First-principles data

formula & space group & case & experimental value & functional & remark & volume [Å³ per atom] \\
\hline
BeCd5S6 & P3m1 & - & - & SevenNet-l3i5 (machine-learned potential) & - & 24.2 \\
VMnFeMg & P4/nmm & - & - & r²SCAN & doubtful & 15.1 \\
Cr5AlSi4 & P4/mmm & - & - & GGA-PBEsol & - & 11.9 \\
ordered Hf0.5Zr0.5Si & P4/mmm & - & - & vdW-DF-C09 & - & 19.0 \\
Cs2USe4 & I4/mmm & - & - & SevenNet-0 (machine-learned potential) & - & 39.6 \\
Ni3P2 & P-4m2 & +3% uniaxial strain along [100] & - & GGA-PBEsol & - & 11.9 \\
carbon ditelluride (CTe2) & Cmce & - & - & r2SCAN+D3(BJ) & - & 34.2 \\
Ti2Nb2CN & P3m1 & - & - & GGA-PBEsol & - & 13.0 \\
Fe4CoPd2Ni & I4/mmm & -1.2% biaxial strain in the (001) plane & - & EAM (force field) & - & 12.4 \\
C7H6Cl4N2O2 & Cc & at 2 GPa & C7H6Cl4N2O2 (Cc) at ambient pressure: volume = 13.28 Å³/atom (295 K, diffraction) & LDA & - & 11.0 \\
Cu9Zn2Ge & P4/mmm & - & - & MACE-MPA-0 (machine-learned potential) & - & 12.6 \\
CsRbPdGe2 & P-6m2 & - & - & r²SCAN & - & 44.7 \\
Hf2ZrVMn2Si4 & Cm & +0.8% uniaxial strain along [010] & - & GGA-PBEsol & - & 15.0 \\
NaSrPbNbO6 & F-43m & - & - & HSE06 & - & 13.5 \\
CoNi2CuSn4 & P3m1 & - & - & GGA-PBEsol & - & 17.0 \\
Ba4Pt & Pm-3m & +0.75% biaxial strain in the (001) plane & - & PET-MAD-S 1.6 (machine-learned potential) & - & 51.2 \\